fluorite-type SiO2 in Fm-3m, No. 225, P = 8 GPa by PBE -> density ρ 4.234 g cm⁻³, average distance from each atom to its closest neighbor 1.971 Å, shortest Si nearest-neighbor distance 1.971 Å; vs experiment: SiO2 (amorphous, fused quartz) at ambient pressure: density 2200 kg/m³ (298 K)
BaAl2SnO6 in P4/mmm, No. 123 by PBE -> density ρ 6.100 g cm⁻³, average distance from each atom to its closest neighbor 2.032 Å, unit-cell parameter a 3.845 Å, unit cell dimension c 7.474 Å, mean distance d_avg of the 12 nearest atoms from the Sn site 2.593 Å
TaCo2 in Fd-3m by LDA -> density ρ 13.89 g cm⁻³, average distance from each atom to its closest neighbor 2.463 Å, unit-cell parameter a 6.588 Å, mean distance d_avg of the 16 nearest atoms from the Ta site 2.761 Å; vs experiment: a = 6.729 Å (β, f.c.c.); TaCo2 (α, MgZn2 type, P63/mmc): density 12.73 g/cm³ (X-ray density, X-ray diffraction)
TaNb3Bi4 in Pmm2, No. 25 by PBE -> density ρ 11.55 g cm⁻³, average distance from each atom to its closest neighbor 2.888 Å, unit-cell parameter a 3.838 Å, lattice constant b 3.858 Å, unit cell dimension c 12.57 Å, mean distance d_avg of the 6 nearest atoms from the Bi site 2.893 Å
Ga3InP4 in R3m by PBEsol -> density ρ 4.349 g cm⁻³, average distance from each atom to its closest neighbor 2.371 Å, unit-cell parameter a 3.919 Å, unit cell dimension c 38.57 Å, mean distance d_avg of the 4 nearest atoms from the In site 2.488 Å
Sn5C4Ge in R3m, No. 160 by rev-vdW-DF2 -> density ρ 6.269 g cm⁻³, average distance from each atom to its closest neighbor 2.153 Å, unit-cell parameter a 3.263 Å, unit cell dimension c 61.54 Å, mean first-shell distance at the Sn site 2.792 Å
B2 RhAl by PBE -> density ρ 7.968 g cm⁻³, average distance from each atom to its closest neighbor 2.600 Å, unit-cell parameter a 3.002 Å, mean distance d_avg of the 8 nearest atoms from the Rh site 2.600 Å; vs experiment: density 8.1 g/cm³ (X-ray), a = 2.986 Å (CsCl type)
YInAlN3 in P3m1, No. 156 by PBE -> density ρ 6.231 g cm⁻³, average distance from each atom to its closest neighbor 2.257 Å, unit-cell parameter a 3.265 Å, unit cell dimension c 7.873 Å, mean distance d_avg of the 6 nearest atoms from the In site 2.352 Å
hexagonal LiI by PBEsol -> density ρ 3.495 g cm⁻³, average distance from each atom to its closest neighbor 2.743 Å, unit-cell parameter a 4.495 Å, unit cell dimension c 7.268 Å, mean distance d_avg of the 4 nearest atoms from the I site 2.744 Å; vs experiment: LiI (P63mc): a = 4.514, c = 7.311 Å (film, X-ray diffraction); LiI (cubic, Fm-3m): density 4.08 g/cm³
BaCaHf2O6 in I-42m by PBE -> density ρ 7.493 g cm⁻³, average distance from each atom to its closest neighbor 2.203 Å, unit-cell parameter a 5.782 Å, unit cell dimension c 8.358 Å, mean distance d_avg of the 12 nearest atoms from the Ca site 2.916 Å
Sr2InSbS6 in Pmm2, No. 25 by PBEsol -> density ρ 3.880 g cm⁻³, average distance from each atom to its closest neighbor 2.554 Å, unit-cell parameter a 4.666 Å, lattice constant b 8.587 Å, unit cell dimension c 6.452 Å, mean distance d_avg of the 5 nearest atoms from the Sb site 2.443 Å
WMoO6 in Pmma, Pmma order with 33% unlike pairs by PBEsol -> density ρ 5.594 g cm⁻³, average distance from each atom to its closest neighbor 1.821 Å, unit-cell parameter a 7.497 Å, lattice constant b 3.769 Å, unit cell dimension c 7.896 Å